CuNi [#129] was studied in r²SCAN, where its net spin moment equals 0.30 μB/atom.
Experiment gives Co (P63/mmc) a saturation moment per atom of 1.72 μB (extrapolated to 0 K). alpha-Co [#194] was studied in revPBE, where its net spin moment equals 1.65 μB/atom.
Within PBE+U, Ni3Rb2Ge5O14 [#2] is found to have a net spin moment of 0.25 μB/atom.
MnNbN [#119] (lattice parameters set to VMnN values) was studied in GGA-PBE, where its net spin moment equals 0.44 μB/atom.
PdPtMn2 [#47] (uniaxial strain ∥ [100]: +2.4%) was studied in GGA-PBEsol, where its net spin moment equals 0.00 μB/atom.
Ni5Co4Fe3 [#47] was studied in GGA-PBE, where its net spin moment equals 1.49 μB/atom.
Within GGA-PBEsol, MnScSi [#189] (ferromagnetic) is found to have a net spin moment of 0.64 μB/atom.
AlZr2Mn [#225] was studied in LDA, where its net spin moment equals 0.00 μB/atom.
Within GGA-PBEsol, Cr4AlCuS8 [#216] (under biaxial strain of +1% in the (111) plane) is found to have a net spin moment of 0.85 μB/atom.
Within PBEsol0, FeLi2O3 [#36] ((100) plane strained biaxially by +2%, remaining dimensions unchanged) is found to have a net spin moment of 0.00 μB/atom.
Within GGA-PBE, Al6Fe6Hf [#71] is found to have a net spin moment of 0.75 μB/atom.
Experiment gives Co2LaP2 (I4/mmm) a net moment of 0.184 μB/atom (at 2 K, from Arrott plots of the magnetisation, on a single crystal). Within r²SCAN, ThCr2Si2-type Co2LaP2 [#139] is found to have a net spin moment of 0.25 μB/atom.